Calculated properties

| Formula | Symmetry | Case | Functional | Calculated direct gap Eg,dir [eV] | experimental value |
|---|---|---|---|---|---|
| boron nitride | P-6m2 | -3% biaxial strain in the (0001) plane, other dimensions held | rev-vdW-DF2 | 4.647 | BN (hexagonal (layered), P63/mmc): smallest direct gap 6.42 eV (film, 300 K, photocurrent excitation spectroscopy) |
| zinc-blende boron phosphide | F-43m | +2.4% uniaxial strain along [111] | PBE0 | 4.648 | BP (F-43m): smallest direct gap 4.25 eV (film, photo- and electroreflectance) |
| antifluorite Na2S | Fm-3m | at 8 GPa | LDA (VWN) | 2.966 | - |
| SrCd2P2 (strontium cadmium phosphide) | P-3m1 | on the lattice of SrZn2P2 | WC | 0.919 | - |
| zinc-blende aluminum arsenide | F-43m | -2% biaxial strain in the (111) plane | GW (G0W0@PBEsol) | 2.989 | unstrained AlAs (F-43m): smallest direct gap 3.0 eV (approximate) |
| sodium lanthanum oxide | R-3m | - | HSE06@PBE | 5.933 | - |
| PTO | P4mm | +1% biaxial strain in the (001) plane | r2SCAN0 | 4.268 | - |
| InAlP2 (indium aluminum phosphide) | P3m1 | -1.6% biaxial strain in the (0001) plane | PBE+SOC | 1.576 | Al0.5In0.5P (alloy, F-43m): smallest direct gap 2.69 eV (film, 5 K) |
| rutile tin dioxide | - | -2% biaxial strain in the (001) plane | AM05+SOC | 1.115 | unstrained SnO2 (rutile, P42/mnm): band gap 3.7 eV |
| 3C-silicon carbide | F-43m | -2.4% uniaxial strain along [110] | MS2 | 4.621 | unstrained SiC (cubic, F-43m): smallest direct gap 6.0 eV (300 K) |
| CaCd2P2 (calcium cadmium phosphide) | P-3m1 | - | GGA-PBEsol | 0.889 | band gap 1.58 eV (powder, photoluminescence) |
| Ge2Si | I41/amd | - | HSE06@PBE | 1.018 | - |
| argutite (germania) | - | - | GW (G0W0@PBE) | 3.613 | optical gap 5.35 eV (rutile, direct-allowed transition) |
| zinc-blende cadmium telluride | - | at 6 GPa | WC | 1.079 | CdTe (F-43m) at ambient pressure: band gap 1.56 eV (bulk) |
| zinc-blende ZnS | - | +1.5% uniaxial strain along [111] | GLLB-SC | 3.655 | unstrained ZnS (zinc blende, F-43m): band gap 3.7 eV |
| KScTe2 | R-3m | - | GW (G0W0@PBEsol) | 2.530 | - |